1. Fe5Co6Ga (space group Immm, no. 71): DFT (PBEsol) net magnetic moment 1.92 μB per atom
2. Li2Ba2BiSb (space group Imma, no. 74), biaxially strained by +2% in the (001) plane, cell otherwise fixed: DFT (PBEsol) (remark: doubtful: the gap is so narrow that the bands may be inverted) mean electron effective mass 0.55 electron masses
3. LiVBr4 (space group P2/m), spins 120° spiral: hybrid DFT (HSE06) largest spin moment on one atom 1.944 μB
4. CaY2GaO (space group P4/mmm): DFT-LDA volume 19.5 Å³ per atom
5. sulfur dioxide (space group Aea2, no. 41), external pressure of 3 GPa: EV93 hole mass (harmonic mean over directions) 1.767 m_e
6. Si2H2Cl4 (space group P21/c), +1.5% uniaxial strain along [001], other dimensions held: LAK (remark: doubtful) hole mass (harmonic mean over directions) 6.684 m_e
7. Ti2FeIr2CuGa2 (space group P-4m2), P-4m2 order with 100% unlike pairs: DFT (PBEsol) volume 13.5 Å³ per atom
8. VMn2Ge (space group P4/mmm, no. 123), in the VMn2Si lattice: DFT (r2SCAN) (remark: doubtful) density of states within about 0.2 eV of the Fermi level 0.458 states/eV per atom, mean Fermi velocity 2.947 10⁵ m/s, spin polarisation near the Fermi level -93.21 %, largest spin moment on one atom 0.918 μB
9. PdAu6Ga (space group I4/mmm, no. 139): r²SCAN+D3(BJ)-ATM density of states within about 0.2 eV of the Fermi level 0.289 states/eV per atom
10. CaMg5ZnCu (space group C2/c, no. 15): HSE12s theoretical band gap 0.00 eV
11. Au2Se (space group Pn-3m, no. 224): TM mean electron effective mass 0.34 electron masses
12. PO2 (space group Im-3, no. 204): TASK hole mass (harmonic mean over directions) 2.981 m_e, median energy of the optical transitions 9.563 eV
13. Rb2CuTlF6 (space group Fm-3m, no. 225): DFT (r2SCAN) volume 16.4 Å³ per atom
14. ScGaInAlN4 (space group Pm, no. 6): DFT (r2SCAN) elastic Debye temperature 534.8 K
15. PuPt (space group Cmcm): MACE-MPA-0 (machine-learned potential) volume 22.8 Å³ per atom
16. silver antimony telluride (space group Cmmm, no. 65): vdW-DF3-opt1 volume 27.3 Å³ per atom [experimental value: AgSbTe2 (P4/mmm): volume 27.91 Å³/atom (293 K, diffraction)]
17. cobalt metagermanate (space group R32, no. 155), ferromagnetic (10-10) sheets with alternating magnetization: DFT (PBEsol) density of states within about 0.4 eV of the Fermi level 0.550 states/eV per atom, largest spin moment on one atom 2.399 μB, energy relative to the ferromagnetic start -20.26 meV per Co atom [experimental value: CoGeO3 (C2/c): ordered moment 2.86 μB (single crystal, for Co, 3 K, single-crystal neutron diffraction)]
18. AgCuAl2Se4 (space group Pmm2, no. 25): PET-OMAD-S (machine-learned potential) energy relative to the I-42m order -1.045 meV/atom
19. PdB2F8 (space group C2/m): rev-vdW-DF2 formation energy -2.29 eV per atom
20. GeSnSTe (space group R3m, no. 160): SevenNet-l3i5 (machine-learned potential) elastic constant C44 13.42 GPa, Poisson's ratio (Hill average) 0.306, longitudinal speed of sound in a polycrystal 3.055 km/s, transverse speed of sound in a polycrystal 1.617 km/s, elastic Debye temperature 178.7 K
21. MnRhPt6 (space group I4/mmm, no. 139): DFT (PBEsol) formation energy -0.17 eV per atom
22. Al4GaAs5 (space group I-4, no. 82): GFN1-xTB (tight binding) shear modulus (Hill average) 28.27 GPa, Young's modulus (Hill average) 73.99 GPa, Poisson's ratio (Hill average) 0.309, Vickers hardness (empirical estimate) 4.268 GPa, longitudinal speed of sound in a polycrystal 4.967 km/s, transverse speed of sound in a polycrystal 2.612 km/s
23. TiMoTaC3 (space group P3m1, no. 156): M11-L density of states within about 0.2 eV of the Fermi level 0.424 states/eV per atom
24. CrRh12Zn3 (space group P4/mmm, no. 123): DFT (r2SCAN) net magnetic moment 0.09 μB per atom